Computed values

Cs₂Li₄ReO₆ in P-3m1, trigonal; LDA+U; total magnetic moment per atom 0.07 Bohr magnetons per atom
WPd7 in I4/mmm; vdW-DF3-opt1; atomic volume 14.8 Å³/atom
vanadium digermanide in Fddd, orthorhombic; AM05; DOS near EF (about ±0.2 eV) 0.699 states/eV per atom
IrPt in I4₁/amd, tetragonal; HSE06 hybrid DFT; DOS near EF (about ±0.2 eV) 0.791 states/eV per atom; ⟨vF⟩ 5.805 10⁵ m/s; Hill-averaged shear modulus GH 153.1 GPa; VRH Young's modulus 399.2 GPa; C11 509.9 GPa; C12 263.2 GPa
Fe₆Co₂MnNi in P4mm, tetragonal; PBEsol+DMFT; computed band gap Eg 0.00 eV
CoPt₅Zn₄ in P4/mmm, tetragonal; DFT (PBEsol); DOS near EF (about ±0.2 eV) 0.440 states/eV per atom; spin polarization P close to the Fermi level -41.01 %; largest local spin magnetic moment μ_spin 1.994 Bohr magnetons
Co5Al2In in Cmmm; PET-OMat-S (machine-learned potential); atomic volume 12.5 Å³/atom
PtCo₅ in P-62m, hexagonal; BEEF-vdW (remark: doubtful); magnetocrystalline anisotropy energy (MAE, easy axis positive) 0.044 meV per atom; Ku 0.634 MJ/m³
NbMnCoPt in Pmmm, orthorhombic; DFT-LDA; lowest Γ-point phonon frequency excluding acoustic modes (imaginary reported as negative) 147.3 1/cm
Mg2Fe3In in R-3m; DFT-LDA (remark: without LO-TO splitting); top zone-centre optical mode 305 1/cm
ZrFe2Ge in Fm-3m; DFT (PBEsol) (remark: without LO-TO splitting); top zone-centre optical mode 261 1/cm
In₃GaAl₂As₆ in Cm, monoclinic, -1.2% equibiaxial strain in (001); HSE06 hybrid DFT; computed direct band gap 1.277 eV; median energy of optical excitations 4.804 eV; elastic strain energy 3.286 meV per atom; ⟨σ∥⟩ (tension positive) -1.478 GPa
AgAuSn8 in C222; MS2; DOS near EF (about ±0.2 eV) 0.440 states/eV per atom
Cu2Al3 in I4/mmm; rMS-RPBEl; DOS near EF (about ±0.2 eV) 0.346 states/eV per atom
ZrSn₃S₇Te in P3m1, trigonal, +0.8% axial strain in the [1-100] direction; HSE06 hybrid DFT; computed band gap Eg 0.00 eV
C₈H₆As₂O₂Te₄ in P-1, triclinic, at a pressure of 1.5 GPa; r²SCAN+D3(BJ)+SOC; DOS near EF (about ±0.4 eV) 0.116 states/eV per atom
Hf4Pd3Au in Pm; r²SCAN+D3(BJ)-ATM; atomic volume 18.7 Å³/atom
Ca₂TeCl₂ in P-3m1, trigonal; HSE06+D3(BJ); ΔHf -2.35 eV/atom
Cd₂Bi₂O₇ in C2/m, monoclinic; r2SCAN meta-GGA; atomic volume 16.6 Å³/atom
Li₄CdN₂ in C2/m, monoclinic; r²SCAN+D4; directionally averaged hole effective mass (harmonic mean) 1.198 m0; median energy of optical excitations 3.997 eV
Cu₄Al₃ in R3, rhombohedral; HISS (remark: doubtful: it includes the strain energy of another functional's geometry); E − E(Immm) 42.51 meV per atom
indium monobismuthide in Fm-3m, cubic; HSE06 hybrid DFT; ΔHf 0.06 eV/atom
Sc₂AlSi₂ in Immm, orthorhombic; GAM; atomic volume 16.2 Å³/atom
ordered Mg₀.₈Zn₀.₂S in R3m, rhombohedral; DFT (PBEsol); Debye temperature ΘD from the average sound velocity 342.7 K
ordered Cs₀.₄Na₀.₆Br in C2/m, monoclinic; DFT (PBEsol); computed band gap Eg 3.93 eV
TaMnGe in P-62m; PBEsol+DMFT; largest local d moment surviving at long times in the paramagnet 1.085 Bohr magnetons; max. instantaneous d moment 2.227 Bohr magnetons; quasiparticle mass enhancement 1/Z 2.392
SrC2 in C2/m; HSE06 hybrid DFT; calculated density 3.184 g cm⁻³; mean nearest-neighbour (NN) spacing 1.751 Å; lattice constant a 7.634 Å; b-axis lattice constant 4.100 Å; unit cell dimension c 7.810 Å; cell angle beta (conventional cell) 107.7 ° [experimental value: SrC2 (I4/mmm): density = 3.26 g/cm³ (X-ray density)]
Cr₃S₄ in R-3, rhombohedral; r2SCAN meta-GGA; lattice constant a 8.764 Å; unit cell dimension c 10.17 Å; calculated density 4.187 g cm⁻³; mean nearest-neighbour (NN) spacing 2.271 Å; shortest bond length from Cr to its first coordination sphere 2.262 Å; maximum first-shell bond length around chromium 2.977 Å [experimental value: Cr3S4 (brezinaite, C2/m): density = 4.12 g/cm³ (X-ray density)]
Zr2CdN in Cmcm, on the lattice of Zr2ZnN; rev-vdW-DF2; DOS near EF (about ±0.2 eV) 0.487 states/eV per atom
elemental phosphorus in Im-3m, cubic; r²SCAN+D4; atomic volume 14.0 Å³/atom [experimental value: P (Cmce): volume = 19.03 Å³/atom (293 K, diffraction)]
Lu₂AuCu in Pmc2₁, orthorhombic; DFT (PBEsol); DOS near EF (about ±0.2 eV) 0.742 states/eV per atom
Ti₂ReIr₂CoAl₂ in P-4m2, tetragonal; PBEsol+DMFT; largest local d moment surviving at long times in the paramagnet 0.290 Bohr magnetons; max. instantaneous d moment 1.524 Bohr magnetons; quasiparticle mass enhancement 1/Z 1.374